Computed values

Task: estimate the vdW-DF-cx result for TiMn2 Laves phase.
Answer: net magnetic moment 0.00 μB per atom

Q: What does revTPSS give for cubic perovskite KMnF3 (Pm-3m)?
A: The isotropic shear modulus is 28.7 GPa, the isotropic Young's modulus is 74.8 GPa, the isotropic Poisson's ratio is 0.304, the elastic constant C11 is 114 GPa, the elastic constant C12 is 38.2 GPa and the elastic constant C13 is 38.2 GPa.
In the lab, it shows a shear modulus of 32.5 GPa (VRH average of elastic constants of Aleksandrov et al.), a Poisson's ratio of 0.294 (perovskite, single crystal, 298 K, Hill average of single-crystal constants, ultrasonic pulse), a C11 of 114.6 GPa (perovskite, single crystal, 298 K, Brillouin light scattering) and a C12 of 40.5 GPa (perovskite, single crystal, 298 K, Brillouin light scattering).

Q: What does PET-MAD, Reuss's bound at 300 K, on a structure that the potential relaxed and DFT didn't give for scheelite-type PbMoO4?
A: The bulk modulus is 65 GPa.
As measured, it has a bulk modulus of 64 GPa (scheelite type, high-pressure unit-cell compression).

Task: estimate the optB88-vdW result for dhcp La (P63/mmc).
Answer: volume 35.9 Å³ per atom
Measurements on La (P63/mmc) find a volume of 37.42 Å³/atom (diffraction).

Task: estimate the PBE+U result for LaVO4 (P21/c).
Answer: highest phonon at Γ with LO-TO splitting 904 cm⁻¹

Q: What does MS2 give for orthorhombic K3SbS4?
A: The lattice constant a is 10.717 Å, the lattice constant b is 11.386 Å and the lattice constant c is 7.720 Å.
As measured, it has a = 10.712, b = 11.289, c = 7.705 Å (diffraction, on the paper's own axes).

Task: estimate the r2SCAN+rVV10 result for D023 HfAl3.
Answer: formation energy -0.44 eV per atom
When it is measured, the formation enthalpy is -148 kJ/mol (powder, 300 K, high-temperature direct drop calorimetry).

Q: What does optB86b-vdW give for Li2EuGeS4 (I-42m)?
A: The spin moment of Eu is 6.79 μB.

Q: What does rVV10 give for La3Se4 (I-43d)?
A: The volume is 27.7 Å³ per atom.
In the lab, La3Se4 (I-43d) shows a volume of 26.45 Å³/atom (diffraction).

Q: What does PBE give for TlBiS2 (R-3m)?
A: The volume is 27.9 Å³ per atom.
As measured, it has a volume of 26.59 Å³/atom (295 K, diffraction).

Q: What does optB86b-vdW give for B11 TiAu?
A: The lattice constant a is 3.325 Å and the lattice constant c is 6.054 Å.
As measured, it has a = 3.335, c = 6.028 Å.

Q: What does BLYP give for CsSmCdSe3 (Cmcm)?
A: The lattice constant a is 4.462 Å, the lattice constant b is 16.835 Å and the lattice constant c is 11.642 Å.
As measured, it has a = 4.3, b = 15.779, c = 11.201 Å (153 K, diffraction, on the paper's own axes).

Q: What does revPBE give for AuGa2 (Fm-3m)?
A: The lattice constant a is 6.260 Å.
In the lab, it shows a = 6.06 Å (C1 (fluorite or antifluorite type)).

Task: estimate the MACE-MPA-0 (a learned potential that was trained on PBE), at its own relaxed structure and not DFT's result for CoGa3 (P42/mnm).
Answer: formation energy -0.28 eV per atom
When it is measured, the formation enthalpy is -117.6 kJ/mol (powder, 298 K, direct synthesis calorimetry).

Q: What does r2SCAN+rVV10 give for α-LiZnPO4?
A: The static dielectric constant is 5.7.

Task: estimate the LAK result for Cr3Ir (Pm-3n) (remark: in its own antiferromagnetic order).
Answer: net magnetic moment 0.00 μB per atom